Simulation summary

Crystal	Space group	System	Theory	V/N [A^3/atom]	measured
SiC	P3m1	+2% uniaxial strain along [1-100]	Tersoff (force field)	10.7	unstrained SiC (24-layer polytype, R3m): volume 10.37 Å³/atom (diffraction)
fluorite-type NbH2	Fm-3m	-	PET-OMat-S (machine-learned potential)	8.0	volume 7.92 Å³/atom (diffraction)
hexagonal AlTi2N	#194	-	BLYP	13.8	-
delafossite RhCuO2	-	-	MACE-MPA-0 (machine-learned potential)	12.3	volume 11.71 Å³/atom (diffraction)